Simulation summary

Task: estimate the LDA result for W3Pt2Ni (P4/mmm, #123).
Answer: volume 14 Å³/atom

Task: estimate the PBEsol result for Hf2Co2Ag (P4/mbm).
Answer: volume 15 Å³/atom

Q: What does PBEsol give for Cr2Co3Sn2 (R3m, #160) (+1% biaxial strain in the (0001) plane)?
A: The volume is 14 Å³/atom.

Task: estimate the MS0 result for UPdSb2 (P4/nmm, #129) (remark: not the ground state).
Answer: volume 22 Å³/atom

Task: estimate the PBEsol+D3 result for C20H10N2 (P-1) (at 3 GPa).
Answer: volume 8 Å³/atom
In the lab, C20H10N2 (P-1) at ambient pressure shows a volume of 10.24 Å³/atom (100 K, diffraction).

Q: What does BEEF-vdW give for Hg4Zn2Se5Te (P3m1)?
A: The volume is 30 Å³/atom.

Task: estimate the MACE-MPA-0 (machine-learned potential) result for CaInF6 (Fm-3m, #225).
Answer: volume 22 Å³/atom

Task: estimate the HSE06 result for TiNbN2 (P4/mmm, #123) (+0.8% biaxial strain in the (001) plane).
Answer: volume 10 Å³/atom